Mg2Al2FeS6 in #12
functional: PET-OMat-S (machine-learned potential)
V/N: 18.2 Å³ per atom

Mn2Fe3Co2Ni3 in P4/mmm
functional: DFT-PBEsol
softest optical mode frequency at q = 0 (negative if unstable): 74.21 cm^-1

calcite-type aluminum orthoborate
functional: DFT-PBEsol
V/N: 7.9 Å³ per atom
expt.: volume 7.91 Å³/atom (diffraction)

ordered Ga0.5Al0.5Bi in #39
functional: DFT-PBEsol
ΔHf: 0.09 eV per atom

R-niobium pentoxide, +1.5% biaxial strain parallel to (100)
functional: DFT-PBEsol
direction-averaged hole mass mh (harmonic mean): 2.000 m₀
energy difference ΔE with respect to the unstrained lattice: 4.295 meV/atom
average in-plane stress (σxx + σyy)/2 (tensile > 0): 3.187 GPa

GaAlPSb in #115
functional: DFT (LDA)
remark: doubtful: it includes the strain energy of another functional's geometry
ΔHf: -0.24 eV per atom

HfZrIr2Co2In2 in #115
functional: DFT-r2SCAN
bulk modulus B: 176 GPa

NbAu2Co in P4/mmm
functional: SevenNet-0 (machine-learned potential)
remark: doubtful: it relaxed to a cell whose proportions differ from the given one's by over 8%
second-order elastic constant C44: 45.45 GPa
Voigt-Reuss-Hill Poisson ratio ν_VRH: 0.411
isotropic aggregate VP: 4.316 km s⁻¹
shear sound speed (polycrystalline): 1.679 km s⁻¹
Debye temperature ΘD from the average sound velocity: 223.9 K

Lu2CN2O2 in P-3m1
functional: DFT-PBEsol
V/N: 13.0 Å³ per atom

Ba2CoHgO4 in #10
functional: LDA+U
direction-averaged hole mass mh (harmonic mean): 1.268 m₀
largest local spin magnetic moment μ_spin: 2.477 Bohr magnetons

Ti5Mo4 in #164
functional: EAM (force field)
V/N: 16.6 Å³ per atom

Pt2B in Pnnm, at 8 GPa
functional: PET-OMat-S (machine-learned potential)
V/N: 12.9 Å³ per atom

C16H4Cl4N4 in #2
functional: rVV10
remark: doubtful
direction-averaged hole mass mh (harmonic mean): 1.196 m₀

Co3Ni4 in #139, +2.4% uniaxial deformation along [001]
functional: DFT-PBEsol
lattice parameter a: 2.419 Å
cell parameter along the c axis: 24.96 Å
density: 9.359 g cm⁻³
mean nearest-neighbour (NN) spacing: 2.419 Å
min. Co–1NN distance: 2.419 Å
maximum first-shell bond length around cobalt: 2.466 Å

sulfur hexafluoride in #229, at 6 GPa
functional: HSE06+D3
theoretical minimum direct energy gap: 9.526 eV

W3Mo4 in Fmm2, -1.6% uniaxial strain along [001]
functional: DFT-r2SCAN
maximum first-shell bond length around tungsten: 2.755 Å
mean strain normal to the load axis: 0.504 %

W3Se4STe in #8
functional: r2SCAN+D3(BJ)
V/N: 21.0 Å³ per atom

In6BSb7 in #146
functional: SevenNet-0+D3(BJ) (machine-learned potential)
second-order elastic constant C44: 9.08 GPa
Voigt-Reuss-Hill Poisson ratio ν_VRH: 0.388
calculated Vickers hardness (empirical relation): 1.516 GPa
isotropic aggregate VP: 3.072 km s⁻¹
shear sound speed (polycrystalline): 1.315 km s⁻¹
Debye temperature ΘD from the average sound velocity: 139.8 K

HfCo2NiSi5 in #156, +0.8% uniaxial deformation along [0001]
functional: MACE-MPA-0 (machine-learned potential)
V/N: 14.2 Å³ per atom

AgCu2In5 in Cm, -2.4% biaxial strain in the (001) plane, other dimensions held
functional: DFT-HSE06
theoretical VBM–CBM gap: 0.00 eV

Mn3Ir in Pm-3n
functional: DFT-r2SCAN
remark: not the ground state
near-Fermi-level density of states (DOS, window half-width ≈ 0.2 eV): 0.959 states/eV per atom
DOS spin polarization near EF: -39.96 %
largest local spin magnetic moment μ_spin: 3.839 Bohr magnetons
expt.: Mn3Ir (phase not stated): ordered moment 2.6 μB (for Mn)

Mn3Ga in #194
functional: rSCAN
remark: not the ground state
near-Fermi-level density of states (DOS, window half-width ≈ 0.2 eV): 0.870 states/eV per atom
DOS spin polarization near EF: -16.27 %
largest local spin magnetic moment μ_spin: 1.988 Bohr magnetons
expt.: Mn3Ga (I4/mmm): ordered moment 3 μB (powder, for Mn, neutron diffraction)

TaMoCo4Al2 in #123, -0.75% biaxial strain parallel to (001)
functional: MGGAC
magnetization M: 0.62 μB/atom

NaMnAsO4 in I-4
functional: HSEsol
me*: 0.44 m₀